According to PET-MAD-S 1.6 (machine-learned potential), BiTe (#225) has a volume per atom of 33.7 Å^3/atom. In experiments on it, the volume is 33.85 Å³/atom (diffraction). At the RPBE level, InGaZnO4 (R3m) shows a calculated minimum direct energy gap of 1.230 eV. In the lab, InGaZnO4 (R-3m) shows a band gap of 3.27 eV (powder, optical gap). At the SevenNet-l3i5 (machine-learned potential) level, AlGa2As3 (#44) (remark: without LO-TO splitting) shows a top zone-centre optical mode of 327 cm-1. According to DFT-PBEsol, Zr3Hf (#194) (+0.8% (0001) biaxial strain) has a density of states within about 0.2 eV of the Fermi energy of 0.925 states/eV per atom and a ⟨σ∥⟩ (tension positive) of 1.372 GPa.